Crystal & Space group & Case & Theory & Mean atomic volume [Å³ per atom] & measured \\
\hline
V2NbTaO10 & Pm & under biaxial strain of -2.4% in the (100) plane & r2SCAN meta-GGA & 12.8 & - \\
NbTaC & P21/m & - & PET-OMat-S (machine-learned potential) & 14.1 & - \\
RbAlPBr & Cc & +1% biaxial strain in the (100) plane & PBE+D3(BJ) & 31.3 & - \\
4H-SiC & P63mc & at 4 GPa & GGA-PBEsol & 10.2 & SiC (R3m) at ambient pressure: volume = 10.35 Å³/atom (diffraction) \\
Al2InP3 & P3m1 & - & GGA-PBEsol & 22.0 & - \\
KScO2 & R-3m & +0.8% biaxial strain in the (0001) plane & GGA-PBE & 14.3 & - \\
VKRbO3 & Cmcm & - & PBE+U & 18.2 & - \\
cubic GaAs & - & - & r2SCAN meta-GGA & 22.9 & volume = 22.59 Å³/atom (diffraction) \\